Simulation summary

Formula  Symmetry  System  Functional  Mean atomic volume [A^3/atom]  measured
orthorhombic Sn2AgNi5  Amm2  5 GPa  SevenNet-0 (machine-learned potential)  13  -
cubic ZrBaO3  -  -  revPBE  15  volume = 14.73 Å³/atom (diffraction)
rhombohedral ZnCdTe2  R3m  under biaxial strain of -1.2% in the (0001) plane  DFT (PBE)  32  -
InGaSe2  R3m  -  PBEsol+D3(BJ)  25  -